Calculated properties

Lu2InGaN4 (Amm2)
functional: r2SCAN+D3(BJ)-ATM
static permittivity: 11.2

rhombohedral KNbO3, [11-20], [1-100] shear strain component = +3%
functional: r2SCAN+D3(BJ)-ATM
static permittivity: 45.1
measured: unstrained KNbO3 (Amm2): static permittivity 700 (293 K, approximate value)

Be2ZnHgS4 (No. 111), (001) biaxial strain, ε = +0.5%
functional: PBEsol
static permittivity: 10.4

SrSnO3 (No. 74)
functional: r2SCAN+D3(BJ)-ATM
static permittivity: 16.6
measured: SrSnO3 (Pnma): static permittivity 12 (ceramic)

rhombohedral perovskite LaGaO3, under uniaxial strain of +2.4% in the [1-100] direction
functional: r2SCAN
static permittivity: 31.8
measured: unstrained LaGaO3 (Pnma): static permittivity 26 (low-frequency dielectric measurement)

LaHfNbO6 (No. 163), (0001) biaxial strain, ε = -0.5%
functional: r2SCAN+D3(BJ)-ATM
static permittivity: 27.6

PbSnO3 (No. 148)
functional: PBEsol
static permittivity: 11.2
measured: PbSnO3 (phase not stated): static permittivity 12 (ceramic, 293 K, at 1 MHz, high dielectric loss)

α-Si3N4, (11-20) biaxial strain, ε = +3%
functional: r2SCAN
static permittivity: 7.9
measured: unstrained Si3N4 (α, P31c): static permittivity 7.68 (CVD, at 35 GHz, density 3.15 g/cm3)

Ge3Se4O2 (No. 1), (010) biaxial strain, ε = +1.2%
functional: PBEsol
static permittivity: 13.7

Ba2TaNbO7 (Cm)
functional: PBEsol
static permittivity: 8.2

K2HSI (No. 11)
functional: PBEsol
static permittivity: 6.6

Y4SiGe3O14 (No. 6)
functional: PBEsol
static permittivity: 10.5